DFT results

PBEsol gives ilmenite-type GeMnO3 (biaxially strained by +2.4% in the (0001) plane) a V/N of 11 Å³/atom. Experiment gives unstrained GeMnO3 (Pbca) a volume of 12.07 Å³/atom (diffraction).
PBEsol predicts that C3NZr4 [Pm-3m, #221] (remark: doubtful: it includes the strain energy of another functional's geometry) has a formation energy from the elements of -1.2 eV per atom.
r2SCAN gives cubic AsGa a V/N of 23 Å³/atom. In the lab, it shows a volume of 22.59 Å³/atom (diffraction).
HSE06@PBE predicts that Br4Sn [P21/c, #14] (+1.5% [010]/[001] shear strain) has a calculated band gap of 3.7 eV.
PBEsol gives γ-TiCu [P4/nmm] (remark: without LO-TO splitting) an ω_max(Γ) of 310 cm^-1.
PET-OMat-S (machine-learned potential) gives CuCo2InO4 [C2/m] (-1% biaxial strain in the (001) plane) a ΔE vs. the undeformed cell of 2.306 meV atom⁻¹ and a direction-averaged in-plane stress σ_ip (positive for tension) of -3.328 GPa.
r2SCAN+D3(BJ)-ATM gives F6IrK2 [P-3m1, #164] a net magnetic moment μ of 0.1 μB per atom.
HSE06@PBE predicts that Ge2SbTe5Y [P3m1, #156] (biaxially strained by +1.5% in the (0001) plane) has a calculated band gap of 0.7 eV.
PET-OMAD-S (machine-learned potential) predicts that AlInN2Zr4 [P-6m2, #187] (biaxially strained by -1% in the (0001) plane) has a ΔE vs. the undeformed cell of 2.726 meV atom⁻¹ and a direction-averaged in-plane stress σ_ip (positive for tension) of -2.680 GPa.
MACE-MPA-0 (machine-learned potential) gives Ta3NbC4 [P-1] (C2/m order with 42% unlike pairs) a V/N of 11 Å³/atom.
PBEsol gives InCuO [Cmme] (remark: doubtful) a density of states within about 0.2 eV of the Fermi energy of 0.111 states/eV per atom.
PBEsol gives GaInTe2 [I222, #23] (biaxially strained by +1% in the (010) plane) a length of lattice vector a of 6.913 Å, a lattice parameter b of 8.068 Å, a cell length c of 8.280 Å, a theoretical density of 6.325 g/cc, a ⟨d_NN⟩ of 2.869 Å and a minimum distance from Te to its nearest neighbors of 2.669 Å.